First-principles data

β-Ti3Au, biaxially strained by +2% in the (001) plane by DFT-LDA => density of states within about 0.2 eV of the Fermi energy 0.970 states/eV per atom, strain energy Es 12.70 meV atom⁻¹, mean in-plane normal stress in the tension-positive convention 5.885 GPa
BaSrHf2O6 (P4/mmm), +2.4% uniaxial strain along [001], other dimensions held by GGA-PBEsol (remark: doubtful) => directional harmonic mean hole mass ⟨1/mh*⟩⁻¹ 1.211 m₀
Ba2InVO6 (P4/mmm, no. 123) by PET-OMAD-S (machine-learned potential) => second-order elastic constant C44 72.70 GPa, ν (Hill average) 0.263, aggregate compressional wave velocity VP 6.074 km/s, polycrystalline transverse sound velocity 3.444 km/s, Debye temperature derived from elastic moduli 478.8 K
PbCd2SSe2 (P-3m1, no. 164) by AM05 => shear modulus (VRH average) 27.08 GPa, isotropic Young's modulus in the Voigt–Reuss–Hill (VRH) scheme 71.34 GPa, second-order elastic constant C11 97.62 GPa, second-order elastic constant C12 47.32 GPa, second-order elastic constant C13 49.45 GPa, second-order elastic constant C33 98.11 GPa
Sn2Ge2SeTe3 (Cm) by revPBE => ΔHf -0.23 eV/atom
Ba2TiRuO6 (P4/mmm), +0.5% biaxial strain in the (100) plane by GGA-PBE (remark: doubtful) => total magnetic moment per atom 0.07 Bohr magnetons per atom
AuCuAl4 (I422), -1% uniaxial strain along [001] by GGA-PBEsol => calculated energy band gap 0.00 eV
FeCo5Pt6 (Cmmm, no. 65), biaxially strained by +3% in the (001) plane by GGA-PBE => V/N 14.2 Å³/atom
2H-AgGaO2 (P63/mmc), -3.6% biaxial strain in the (0001) plane by PBE+D3 => CBM effective mass 0.30 m₀
antiperovskite Co3SnC (Pm-3m, no. 221) by GGA-PBE => total magnetic moment per atom 0.36 Bohr magnetons per atom
BiRuO3 (P4mm, no. 99) by GGA-PBEsol => V/N 12.6 Å³/atom
ordered W0.5Mo0.5N (P3m1, no. 156) by r²SCAN => density of states within about 0.2 eV of the Fermi energy 0.625 states/eV per atom
K4SnTe4 (P-43m, no. 215) by r²SCAN (remark: doubtful: it includes the strain energy of another functional's geometry) => ΔHf -0.94 eV/atom
BC2N (P2221, no. 17), biaxially strained by -2.4% in the (010) plane by r²SCAN => mean high-frequency relative permittivity 5.430
WMo2C3 (P-6m2) by revTPSS => V/N 10.3 Å³/atom
CdV2P4O14 (P-1, no. 2) by PBE+U => V/N 12.6 Å³/atom [experimental value: volume 11.79 Å³/atom (diffraction)]
Sb2S3, sheet, +2% uniaxial strain in its plane, at right angles to a shortest lattice vector, other dimensions held by HSE => calculated energy band gap 1.83 eV
Mg5Cd2O7 (I4/mmm), -1.5% biaxial strain in the (001) plane by GGA-PBE => cell parameter a 3.110 Å, unit cell dimension c 31.47 Å, volumetric mass density 5.001 g/cm3, average distance from each atom to its closest neighbor 2.119 Å, shortest Cd–neighbor distance in the first coordination shell 2.199 Å, maximum distance from Cd to its first-shell neighbors 2.391 Å
MnVO3 (R-3), at 1.5 GPa by GGA-PBE => maximum local spin moment 4.065 Bohr magnetons
GaP (P-6m2) by GGA-PBE => incompressibility 73 GPa [experimental value: GaP (F-43m): bulk modulus 88.7 GPa]
HfWO5 (Pm, no. 6), shear strain of +2.4% between the [010] and [001] directions by AM05 => directional harmonic mean hole mass ⟨1/mh*⟩⁻¹ 2.009 m₀, strain energy Es 1.002 meV atom⁻¹, shear stress component 1.048 GPa
La2AsO2 (I4/mmm) by r2SCAN+rVV10 => calculated energy band gap 0.00 eV
ordered GaAs0.2Sb0.8 (R3m, no. 160) by GGA-PBE (remark: doubtful: it includes the strain energy of another functional's geometry) => ΔHf -0.18 eV/atom
AlB2-type TaB2 (P6/mmm), on the lattice of MoB2 by PET-OMat-S (machine-learned potential) => second-order elastic constant C44 247.4 GPa, ν (Hill average) 0.243, aggregate compressional wave velocity VP 6.639 km/s, polycrystalline transverse sound velocity 3.866 km/s, Debye temperature derived from elastic moduli 618.6 K [experimental value: unstrained TaB2 (P6/mmm): Debye temperature 545 K]